Computed values

Cs2CuAuBr6 [I4/mmm] | r²SCAN+rVV10 | volume per atom 31.4 Å^3/atom
dilithium molybdate [I4̄] | HSE | volume per atom 13.5 Å^3/atom [measured: Li2MoO4 (R-3): volume = 13.49 Å³/atom (150 K, diffraction)]